{"formula": "Ag2AlInO4", "sg": "P312, trigonal", "xc": "r²SCAN", "volume per atom [Å³/atom]": 13}
{"formula": "Co3Ge", "sg": "Pm-3m, cubic", "xc": "r²SCAN", "volume per atom [Å³/atom]": 11}
{"formula": "PrPt2", "sg": "Fd-3m, cubic", "xc": "r²SCAN", "volume per atom [Å³/atom]": 20, "observed": "volume = 19.09 Å³/atom (diffraction)"}
{"formula": "AsIn3S4", "sg": "P2_1/m, monoclinic", "case": "no spin", "xc": "r2SCAN+rVV10", "volume per atom [Å³/atom]": 25}